DFT results

Crystal	Symmetry	Case	Method	Calculated direct gap E_g,dir [eV]	measured
Zr₃Si₃N₈	R3	constrained to the Zr₃Ge₃N₈ lattice	HSE06@PBE	3.144	-
rhombohedral In₂O₃	-	-	HSE06@PBE	2.405	In2O3 (cubic bixbyite, Ia-3): band gap 2.7 eV (single crystal, photoemission)